DFT results

[r²SCAN+D3(BJ)-ATM] Ge2N2O (Cmc21, No. 36): volume = 13.7 Å³/atom; vs lab value: volume 13.68 Å³/atom (diffraction)
[r²SCAN+rVV10] rhodium(III) bromide (C2/m, No. 12): volume = 25.8 Å³/atom
[HISS] YGa2Ge2 (I4/mmm): volume = 20.2 Å³/atom
[PBEsol] BaMg2AgZn (I4mm, No. 107): volume = 25.3 Å³/atom
[r2SCAN] ordered BiOCl0.5I0.5 (P4mm, No. 99): volume = 22.5 Å³/atom
[MACE-MPA-0 (machine-learned potential)] bismuth indate (Cm, No. 8): volume = 17.1 Å³/atom; vs lab value: BiInO3 (Pna21): volume 13.99 Å³/atom (diffraction)
[r2SCAN] Be5Cu (F-43m, No. 216): volume = 8.5 Å³/atom
[PBEsol] pyrite-type SiN2, +1.2% biaxial strain in the (001) plane: volume = 7.4 Å³/atom
[GFN1-xTB (tight binding)] BC8 silicon, +0.5% biaxial strain in the (111) plane: volume = 20.3 Å³/atom; vs lab value: unstrained Si (Ia-3): volume 18.26 Å³/atom (diffraction)
[optB88-vdW] Na2InGaH4 (Amm2), +2.4% uniaxial strain along [001]: volume = 16.5 Å³/atom
[r2SCAN] Sc2FeRu (P4/mmm, No. 123) (remark: doubtful): volume = 16.5 Å³/atom
[PBEsol] ordered Mg0.5Cd0.5S0.5Se0.5 (Pmm2, No. 25), at 1 GPa: volume = 24.9 Å³/atom
[MACE-MPA-0+D3(BJ) (machine-learned potential)] RbNa2SbO4 (I-42m, No. 121), +3% biaxial strain in the (001) plane: volume = 17.6 Å³/atom
[HSE06] HfSn2 (Cmcm, No. 63), -2.25% biaxial strain in the (001) plane: volume = 22.0 Å³/atom
[r²SCAN+D3(BJ)] TlClBr2 (P1): volume = 31.4 Å³/atom
[SevenNet-0 (machine-learned potential)] CuBiZrS4 (Imma, No. 74): volume = 22.6 Å³/atom
[r2SCAN] BaGa2B2O7 (R32, No. 155): volume = 15.6 Å³/atom; vs lab value: BaGa2B2O7 (Cmcm): volume 12.36 Å³/atom (diffraction)
[r2SCAN] MgHgS2 (P3m1), +0.75% uniaxial strain along [1-100]: volume = 24.4 Å³/atom
[AM05] Bi2In2S (R-3m, No. 166): volume = 26.8 Å³/atom
[PET-OMAD-S (machine-learned potential)] ordered AlP0.25As0.75 (Pm, No. 6): volume = 22.3 Å³/atom
[r2SCAN] Rb2ZnSe2 (Ibam, No. 72): volume = 32.4 Å³/atom
[vdW-DF3-opt1] hexagonal graphite (carbon), +1% uniaxial strain along [1-100]: volume = 8.7 Å³/atom; vs lab value: unstrained C (P63/mmc): volume 8.82 Å³/atom (diffraction)
[r²SCAN+SOC] Ca2PtRh3 (R-3m, No. 166): volume = 17.8 Å³/atom
[PET-OMat-S+D3(BJ) (machine-learned potential)] hexagonal cadmium sulfide: volume = 25.2 Å³/atom; vs lab value: volume 25.12 Å³/atom (diffraction)
[PBEsol] LaHfNi2 (Amm2, No. 38): volume = 18.4 Å³/atom
[PET-OMat-S (machine-learned potential)] RuSn2 (I4/mcm, No. 140), -0.8% biaxial strain in the (100) plane: volume = 19.9 Å³/atom; vs lab value: unstrained RuSn2 (I4/mcm): volume 19.37 Å³/atom (diffraction)
[MS0] La2CdSi (Fm-3m): volume = 27.2 Å³/atom
[MS1] Ti2N2O (I4/mmm): volume = 14.3 Å³/atom
[r²SCAN+SOC] Y2PdAg (P4/mmm, No. 123): volume = 22.6 Å³/atom
[TM] Hf5Hg (P4/mmm): volume = 21.4 Å³/atom
[PET-OMat-S (machine-learned potential)] ordered In0.2Ga0.8P0.4Sb0.6 (R3m, No. 160), at 4 GPa: volume = 25.6 Å³/atom
[HSE06] Ga4AlNSb4 (R3m, No. 160): volume = 25.5 Å³/atom